First-principles data

According to DFT (LDA), trigonal ordered Hf0.8Zr0.2Se1.2Te0.8 (P3m1, No. 156) has a density of states within about 0.4 eV of the Fermi energy of 0.251 states/eV per atom. At the HSE12 level, the (110) facet of cubic Cr1 W1 (Pm-3m, No. 221) (8.5 Å thick film) shows a calculated band-gap energy of 0.00 eV. According to hybrid DFT (HSE06), tetragonal Cl6 Rb2 Zr1 (I4/m, No. 87) has a cell volume per atom of 31.5 Å³ per atom. When Cl6 Rb2 Zr1 (Fm-3m) is measured, the volume is 29.29 Å³/atom (diffraction). At the DFT (r2SCAN) level, orthorhombic Ni2 Pt1 Ru3 (Pmma, No. 51) shows a cell parameter a of 3.721 Å, a lattice constant b of 3.765 Å, a c-axis lattice parameter of 11.04 Å, a volumetric mass density of 13.21 g/cc, a mean distance to the closest neighbouring atom of 2.583 Å and a shortest interatomic distance of 2.544 Å. According to DFT (r2SCAN), trigonal Cd6 S5 Se1 (P31m, No. 157) has a cell parameter a of 7.268 Å and a c-axis lattice parameter of 6.825 Å. At the hybrid DFT (HSE06) level, tetragonal K4 O5 Rh1 (I4, No. 79) shows a calculated maximum bandgap in the neighbourhood of the Fermi energy of 2.069 eV, a calculated HOMO-LUMO gap of 2.069 eV and a largest local magnetic moment (spin contribution) of 1.313 μB. According to hybrid DFT (HSE06), monoclinic Cl5 Cs2 Tl3 (C2/m, No. 12) has a calculated band-gap energy of 3.96 eV. At the BLYP level, monoclinic ordered LaIn0.5Ga0.5O3 (P21/c, No. 14) (remark: doubtful: it includes the strain energy of another functional's geometry) shows an E_form of -2.59 eV per atom. According to HSE06+D3(BJ), an isolated sheet of orthorhombic O7 Se1 Te2 (Pmn21, No. 31) (number of layers: 1) has an effective mass of electrons of 1.38 m0. At the DFT (r2SCAN) level, monoclinic Ga3 Hf1 Nb2 (P2/m, No. 10) shows a cell volume per atom of 16.9 Å³ per atom. According to OFR2, cubic C1 Ru3 Zr1 (Pm-3m, No. 221) has a density of states within about 0.4 eV of the Fermi energy of 0.340 states/eV per atom. According to MACE-MPA-0 (machine-learned potential), tetragonal Co1 Ti3 Zn2 (P4/mmm, No. 123) (remark: without LO-TO splitting) has a maximum zone-center phonon frequency (no LO-TO splitting) of 235 cm⁻¹.